First-principles data

WCo2Ni (space group P4/mmm) by MS1 → enthalpy of formation 0.03 eV per atom
InLiO2 (space group P63/mmc), on the lattice of YLiO2 by GGA-PBEsol → effective mass of electrons 0.30 m₀
Zr2C (dizirconium carbide) (space group P-3m1) by GGA-PBEsol → enthalpy of formation -0.65 eV per atom
Cs2K3AuO2Te (space group P-4m2) by GGA-PBEsol (remark: without LO-TO splitting) → top zone-centre optical mode 579 1/cm
HfZr2PtSe8 (space group C2/m) by PET-OMat-S+D3(BJ) (machine-learned potential) → maximum zone-centre vibrational frequency of the computational cell 251.4 1/cm, relative energy E_rel (reference: P2/m ordering) 28.69 meV atom⁻¹
Ag3NbSeTe3 (space group R3m) by HSE06 → cell parameter a 8.953 Å, lattice parameter c 11.47 Å, density ρ 5.496 g/cm^3, mean nearest-neighbour (NN) spacing 2.607 Å
Magnéli phase Ti9O17, +2% (010) biaxial strain by r2SCAN+D3(BJ)-ATM → electronic DOS in a window of about ±0.4 eV centered on the Fermi energy 0.537 states/eV per atom, strain energy per atom 9.399 meV atom⁻¹, ⟨σ_∥⟩ (tension positive) 6.936 GPa
Au2CdGeSe3Te (space group Cm) by HSE06 (remark: doubtful) → computed bandgap energy 0.38 eV
Si3GeC2 (space group Cmc21), +1% strain along the [100] axis, no transverse cell relaxation by HSEsol → computed bandgap energy 1.68 eV
Pt3Au8 (space group C2/m) by EAM (force field) → G_Hill 30.08 GPa, Young's modulus E in the Hill approximation 85.67 GPa, Poisson's ratio (Voigt–Reuss–Hill average) 0.424, longitudinal acoustic velocity (polycrystalline average) 3.376 km/s, polycrystalline transverse sound velocity 1.227 km/s, θ_D from the mean sound velocity 163.5 K
orthorhombic magnesium silicon nitride (space group Pna21) by LAK → m_h* (harmonic average over directions) 1.448 m₀, median energy of optical transitions 10.44 eV
BaLaPd2As2 (space group P-3m1) by MS-PBEl → volume 24.3 A^3/atom
wurtzite zinc sulfide (space group P63mc), +3% (11-20) biaxial strain by AM05 → m_h* (harmonic average over directions) 0.435 m₀, strain energy per atom 14.34 meV atom⁻¹, ⟨σ_∥⟩ (tension positive) 4.037 GPa [expt.: unstrained ZnS (P63mc): hole mass = 1.4 m_e (along c, top)]
Mn3Cu3Se8 (space group R-3m), spins up-up-down by WC → largest on-site spin moment 3.042 μB, ΔE vs. the calculation with initially parallel spins 28.80 meV per Mn atom
Sn5S2SeTe2 (space group I4mm), on the lattice of Ge5S2SeTe2 by mTASK → optical reflectance for 589 nm light 60.30 %, n at 589 nm 4.606, k at 589 nm 3.870, n at 193 nm 1.024, k at 193 nm 2.079
Nb3TiGe2Sn2 (space group P3m1) by r²SCAN → enthalpy of formation -0.22 eV per atom